Computed values

HSE12 run on cubic hafnium oxide (HfO2) (space group No. 225), lattice fixed to that of AmO2 finished: calculated minimum direct band gap = 5.327 eV; vs measured: unstrained HfO2 (monoclinic, P21/c): smallest direct gap 5.61 eV (powder, 300 K, diffuse reflectance)
PET-OMat-S (machine-learned potential) run on tetragonal Ti6CoZn (space group No. 139) finished: cell volume per atom = 15.8 Å^3/atom